Simulation summary

Sc3Ag3Te4Se2 [#12] was studied in DFT (r2SCAN), where its hole mass (harmonic mean over directions) equals 0.257 m_e, its shear modulus (Hill average) equals 20.61 GPa, its Young's modulus (Hill average) equals 55.28 GPa, its energy of mixing from ScAgTe2 and ScAgSe2 in the P-3m1 structure equals 6.750 meV/atom, its Poisson's ratio (Hill average) equals 0.341 and its longitudinal speed of sound in a polycrystal equals 3.702 km/s.
Nb5V intermetallic [#12] was studied in DFT-PBEsol, where its lowest optical phonon at the zone centre (negative if imaginary) equals 119.2 cm⁻¹.
Within DFT (r2SCAN), Rh-site Co (Co(Rh)) in YRhAl4Ge2 (yttrium rhodium aluminum germanide) [#166] (1/4 substitution) is found to have a density of states within about 0.4 eV of the Fermi level of 0.257 states/eV per atom.
Li-site Pb (Pb(Li)) (4-fold site) in Li8IrO6 (lithium iridium oxide) [#148] (doped with 6.25% lead) was studied in DFT (r2SCAN) (remark: doubtful: the cells may differ in a second way, such as a distortion that only some of them made, so their differences needn't come from the stated change), where its change in volume per atom equals 23.59 %.
Nb2S (niobium sulfide) [#12] was studied in DFT (r2SCAN), where its shortest distance between two atoms equals 2.497 Å.
Within DFT (r2SCAN), a neutral O interstitial (O(i)) in strontium tellurate (SrTeO4) [#88] (24-atom supercell, elemental reference states) is found to have a defect formation energy of 1.7 eV.
Within PET-MAD-S 1.6+D3(BJ) (machine-learned potential), a sheet of Sn4GeS4Se6 [Cm] (1 layer) is found to have a cleavage energy of 0.3 J/m2.
Within DFT-PBEsol, the (001) surface of Pd2InSb [P21/c] (15.4 Å film) is found to have a surface energy of 1.3 J/m2.
Within AM05, Pd-site Ag (Ag(Pd)) in Nb2Pd intermetallic [#129] (1/8 substitution) (remark: doubtful: it includes the strain energy of another functional's geometry) is found to have a substitution energy of 1.0 eV.
Hf3Co4Si4 [Immm] was studied in MACE-MPA-0 (machine-learned potential), where its energy of formation equals -0.8 eV/atom.
Within DFT (r2SCAN), a neutral vacancy on the Se sublattice (V(Se)) (next to 2 Ag and 1 Se) in CsAgSe4 (cesium silver selenide) [#19] (supercell size: 24 atoms) is found to have a theoretical widest gap near the Fermi level of 1.229 eV and a theoretical gap between filled and empty levels of 1.229 eV. In experiments on undoped CsAgSe4 (P212121), the band gap is 1.63 eV (optical diffuse reflectance).
A (11-20) slab of Ti2SnN (titanium tin nitride) [#160] (t_film = 4.6 Å) was studied in hybrid DFT (HSE06), where its work function equals 3.5 eV.